First-principles data

We ran HSE06 hybrid DFT on NaLi2Sb in No. 225 and found that its formation energy is -0.7 eV per atom.

When ScVO3 in No. 73 is calculated with r2SCAN meta-GGA, the density is 4.31 g/cm³, the energy above competing phases is 25 meV/atom and the cohesive energy is 6.66 eV/atom.

When Ca2MgTeSe2 in No. 71 is calculated with r2SCAN meta-GGA, the volume is 26 Å³ per atom.

We ran r2SCAN meta-GGA on CaScHfN3 in No. 151 and found that its bulk modulus is 184 GPa.

We ran r2SCAN meta-GGA on Ba2Mg5Ag5 in Pmmm and found that its density is 5.21 g/cm³, its energy above competing phases is 33 meV/atom, its cohesive energy is 2.43 eV/atom and its states at Fermi level is 0.46 per eV per atom.

We ran r2SCAN meta-GGA on Ca15AgIn31GeO64 in No. 160 and found that its calculated band gap is 1.2 eV.

We ran r2SCAN meta-GGA on TiV2C in No. 63 and found that its elongation of the equilibrium shape is 1.03, its flatness of the equilibrium shape is 1.1, its share of the equilibrium shape on its main form of face is 20 %, its mean surface energy of the equilibrium shape is 2.76 J/m², its formation energy of a 5 nm particle is -0.192 eV per atom and its sphericity of the equilibrium shape is 0.97.

We ran r2SCAN+rVV10 on GaSnBi in I4mm and found that its net magnetic moment is 0.0 μB per atom.

We ran G0W0 with spin-orbit coupling on half-Heusler LiZnAs in No. 216 and found that its calculated band gap is 1.7 eV. As measured, it has a band gap of 1.51 eV (300 K, optical absorption edge).

When chalcopyrite AgAlS2 in I-42d is calculated with r2SCAN meta-GGA, the volume is 21 Å³ per atom. In experiments on it, the volume is 20.80 Å³/atom (diffraction).

When Li2Ni3O2F4 in No. 12 is calculated with r2SCAN+U, the bulk modulus is 92 GPa.

We ran r2SCAN meta-GGA on a (0001)-oriented surface of Ta6Au3N2 in No. 162 and found that its adsorption energy of H by r2SCAN is -0.06 eV.

We ran r2SCAN meta-GGA on Ta36InSi17C18 in No. 187 and found that its density is 12.26 g/cm³, its energy above competing phases is 112 meV/atom, its cohesive energy is 7.54 eV/atom and its states at Fermi level is 0.28 per eV per atom.

We ran r2SCAN meta-GGA on Ca7MnHf6N14 in No. 148 and found that its shear modulus is 137 GPa and its Young's modulus is 328 GPa.

When Bi8Ti16O43 in P1 is calculated with r2SCAN meta-GGA, the calculated band gap is 1.5 eV.

We ran r2SCAN+rVV10 on U3Ni3Sb4 in No. 220 and found that its formation energy is -0.6 eV per atom.